{"formula": "Cu2InSn", "sg": "Pmmn", "xc": "r²SCAN+D3(BJ)", "electronic DOS in a window of about ±0.2 eV centered on the Fermi energy [states/eV per atom]": 0.318}
{"formula": "rocksalt CrN", "xc": "MS1", "remark": "not the ground state", "electronic DOS in a window of about ±0.4 eV centered on the Fermi energy [states/eV per atom]": 0.529, "spin polarization ratio near the Fermi energy [%]": 77.34, "max. atomic spin moment m_s [μB]": 2.700, "measured": "ordered moment = 2.4 μB (for Cr, in the orthorhombic phase below the Néel point, by neutron diffraction)"}
{"formula": "GdRu2B2 (001)", "sg": "Fddd", "case": "4.9 Å film", "xc": "PBEsol", "magnetization M [μB per atom]": 1.4}
{"formula": "LaNi2GeSb (110)", "sg": "P4/nmm", "case": "4.3 Å film", "xc": "r2SCAN", "surface energy per unit area [J/m2]": 1.1}
{"formula": "Sr4Zn4Bi3AsF4", "sg": "I4mm", "xc": "r2SCAN", "cell volume per atom [A^3/atom]": 22}
{"formula": "BaScAgS2Se (110)", "sg": "Cmcm", "case": "11.5 Å film", "xc": "HSE06", "calculated minimum direct band gap [eV]": 2.549}
{"formula": "Sr4In2Au6SnGe7", "sg": "I-42m", "xc": "r2SCAN", "enthalpy of formation [eV/atom]": -0.5}
{"formula": "Nb2CoAl3", "case": "slab model of the (10-10) surface, about 13 Å thick (on the ordered crystal's own axes), with Ru for the outermost Al", "xc": "r2SCAN", "calculated E_gap [eV]": 0.0}
{"formula": "Pa3As4", "sg": "I-43d", "case": "tin on the arsenic site, 1 in 16", "xc": "PBEsol", "substitutional energy [eV]": 1.8}
{"formula": "Ca9Mg9Pd16Au2Si18", "sg": "Cm", "case": "close pair", "xc": "r2SCAN", "remark": "doubtful", "pair association energy (negative favors association) [eV]": 0.017}
{"formula": "rocksalt PbTe (110)", "case": "11.4 Å film", "xc": "r2SCAN", "surface energy per unit area [J/m2]": 0.4}
{"formula": "Ta2Se", "sg": "P4/nmm", "case": "germanium on the tantalum site (13-fold site), 1 in 16", "xc": "rVV10", "electronic DOS in a window of about ±0.4 eV centered on the Fermi energy [states/eV per atom]": 0.506}
{"formula": "V11Fe", "sg": "Immm", "xc": "HISS", "calculated E_gap [eV]": 0.0}
{"formula": "SrAg6Zn6", "sg": "C2/m", "xc": "HISS", "electronic DOS in a window of about ±0.4 eV centered on the Fermi energy [states/eV per atom]": 0.267}
{"formula": "V6Ga2C (101)", "sg": "I4/mmm", "case": "4.4 Å film", "xc": "HSE06", "remark": "doubtful: it includes the strain energy of another functional's geometry", "surface energy per unit area [J/m2]": 2.3}
{"formula": "Ir2Pd3", "sg": "R-3m", "case": "gold on the palladium site (next to 3 Ir and 9 Pd), 1 in 21", "xc": "PBEsol", "electronic DOS in a window of about ±0.4 eV centered on the Fermi energy [states/eV per atom]": 1.225}
{"formula": "SrTl2O2", "sg": "R-3m", "case": "atomically thin sheet, 3 layers", "xc": "LDA", "IP [eV]": 5.2}
{"formula": "Y3MnAl3Si2", "sg": "P-62m", "xc": "PBEsol", "remark": "not the ground state", "electronic DOS in a window of about ±0.4 eV centered on the Fermi energy [states/eV per atom]": 0.516, "spin polarization ratio near the Fermi energy [%]": -45.46, "max. atomic spin moment m_s [μB]": 2.082, "magnetocrystalline anisotropy energy E_MCA (positive favors an easy axis) [meV/atom]": -0.033, "magnetocrystalline anisotropy energy density (positive for an easy axis) [MJ/m³]": -0.280, "orbital magnetic moment of the most magnetic element [μB]": 0.042}
{"formula": "Ag4CuIn3 (11-20)", "sg": "P3m1", "case": "6.1 Å film", "xc": "PBEsol", "electronic DOS in a window of about ±0.2 eV centered on the Fermi energy [states/eV per atom]": 0.412}
{"formula": "Zr2Se3Te", "sg": "C2/m", "case": "neutral selenium monovacancy (site 3 of 3), 36-atom cell, from the pure elements", "xc": "HSE06+D3(BJ)", "remark": "doubtful: it includes the strain energy of another functional's geometry", "formation energy E_f [eV]": 3.8}
{"formula": "YLuSc2In2O", "sg": "Cmcm", "xc": "SevenNet-0 (machine-learned potential)", "aggregate shear-wave velocity V_S [km s⁻¹]": 1.856, "Debye temperature from elastic wave velocities [K]": 220.1}
{"formula": "ZrCu6Ga6", "sg": "C2/m", "case": "neutral gallium monovacancy (site 2 of 3), 26-atom cell, from the pure elements", "xc": "PBEsol", "formation energy E_f [eV]": 1.6}
{"formula": "IrCo6Pt", "sg": "Pmmm", "case": "neutral platinum monovacancy, 32-atom cell", "xc": "r2SCAN", "electronic DOS in a window of about ±0.4 eV centered on the Fermi energy [states/eV per atom]": 0.913, "spin polarization ratio near the Fermi energy [%]": -57.01, "net spin magnetic moment per cell [μB]": 49.3, "max. atomic spin moment m_s [μB]": 2.002}
{"formula": "H4Hg2N2BrCl", "sg": "Pmm2", "xc": "LDA", "remark": "doubtful", "orientationally averaged effective hole mass (harmonic average) [m0]": 0.781}